Computed values

MnPS3 in C2/m / DFT-r2SCAN / largest atomic moment 4.36 μB / magnetisation 0.00 T / lead of parallel spins over the best other order -54 meV per magnetic atom; vs experiment: ordered moment = 4.43 μB (for Mn, by neutron diffraction)
hexagonal Ba2FeMoO6 in P-6m2 / DFT-r2SCAN / largest atomic moment 3.64 μB / magnetisation 0.33 T / size of the spin polarisation at Fermi level 100 % / lead of parallel spins over the best other order 30 meV per magnetic atom; vs experiment: Ba2FeMoO6 (Fm-3m): ordered moment = 4.1 μB (for Fe, give or take 0.1, at 10 K, by neutron diffraction, on a powder); Ba2FeMoO6 (cubic double perovskite): saturation moment per atom = 0.36 μB (polycrystal, slight Fe/Mo disorder, annealed 1300 C, magnetization)
triclinic KNiI4 in P-1 / DFT-PBE / largest atomic moment 0.54 μB / magnetisation 0.00 T / size of the spin polarisation at Fermi level 4 %
triclinic Y2Mn3N4 in P-1 / DFT-r2SCAN / largest atomic moment 3.20 μB / magnetisation 0.00 T
triclinic LiGd2MoO6 in P-1 / DFT-r2SCAN / largest atomic moment 6.84 μB / magnetisation 0.00 T / lead of parallel spins over the best other order -4 meV per magnetic atom
monoclinic RbEu2O(BO3) in C2/c / DFT-PBE / largest atomic moment 6.68 μB / magnetisation 1.28 T / lead of parallel spins over the best other order 1 meV per magnetic atom
hexagonal CaGdBi in P63/mmc / DFT-PBE / largest atomic moment 7.36 μB / magnetisation 0.00 T / size of the spin polarisation at Fermi level 0.0 % / lead of parallel spins over the best other order -16 meV per magnetic atom
orthorhombic LiTl9Mn3F24 in Pmm2 / r²SCAN+U / largest atomic moment 4.14 μB / magnetisation 0.00 T / lead of parallel spins over the best other order -21 meV per magnetic atom
tetragonal Ba2LaCuZrO7 in I4mm / DFT-r2SCAN / largest atomic moment 0.71 μB / magnetisation 0.00 T / lead of parallel spins over the best other order -112 meV per magnetic atom
rhombohedral Ba2MnCl6 in R-3 / r²SCAN+U / largest atomic moment 4.46 μB / magnetisation 0.00 T / lead of parallel spins over the best other order -1 meV per magnetic atom
CrF3 in R-3c / DFT-PBE / largest atomic moment 2.33 μB / magnetisation 0.00 T / lead of parallel spins over the best other order -16 meV per magnetic atom; vs experiment: ordered moment = 3 μB (for Cr, 4.2 K)
monoclinic Gd2Mo2C3 in C2/m / DFT-PBE / largest atomic moment 6.85 μB / magnetisation 1.54 T / size of the spin polarisation at Fermi level 14 % / lead of parallel spins over the best other order 3 meV per magnetic atom
MgCo2V2O8 in C2/m / r²SCAN+U (remark: the magnetic order is undecided) / largest atomic moment 2.59 μB / magnetisation 0.00 T / lead of parallel spins over the best other order -1 meV per magnetic atom
GdScB4 in P6/mmm / DFT-r2SCAN / largest atomic moment 7.10 μB / magnetisation 1.28 T / size of the spin polarisation at Fermi level 14 % / lead of parallel spins over the best other order 1 meV per magnetic atom
KMo2O5 in Cmmm / r²SCAN+U / largest atomic moment 0.83 μB / magnetisation 0.00 T / size of the spin polarisation at Fermi level 0.0 % / lead of parallel spins over the best other order -54 meV per magnetic atom
trigonal SrEuPt2P2 in P-3m1 / DFT-r2SCAN / largest atomic moment 6.65 μB / magnetisation 0.59 T / size of the spin polarisation at Fermi level 64 % / lead of parallel spins over the best other order 1 meV per magnetic atom